crystal	symmetry	case	functional	remark	result	observed
Ga2Al3As4P	R3m	-	PBE+D3(BJ)	-	electron band mass 0.10 m₀	-
NNbO	I41md	-	DFT (PBEsol)	-	lattice parameter a 3.904 Å; length of lattice vector c 10.17 Å; ρ 5.266 g cm⁻³; mean nearest-neighbour (NN) spacing 1.929 Å; minimum first-shell distance around Nb 1.914 Å; d_max from Nb to its first coordination shell 2.051 Å	-
SnSiO4	P63mc	-	PBE0@PBE	-	calculated Eg^dir 5.688 eV	-
calcite-type BInO3	R-3c	-	DFT (PBEsol)	-	cell volume per atom 10.5 Å³/atom	volume 10.36 Å³/atom (296 K, diffraction)
As3Ga4N	Cmmm	pressure: 4 GPa	DFT (PBE)	-	d_max from Ga to its first coordination shell 2.778 Å; ΔV/V0 -5.350 %	-
Ga3Te2S	P-3m1	-	DFT (PBEsol)	-	cell volume per atom 22.0 Å³/atom	-
CuF8Ir	Imm2	uniaxial strain ∥ [100]: -0.75%	PET-OMat-S+D3(BJ) (machine-learned potential)	-	E(ε) − E(0) 0.239 meV/atom; σ (uniaxial, tension positive) -0.769 GPa	-
Hg2Pt	P4/mmm	uniaxial strain ∥ [110]: -1.5%	DFT (PBEsol)	doubtful	Fermi velocity averaged over the Fermi surface 9.188 10⁵ m/s	-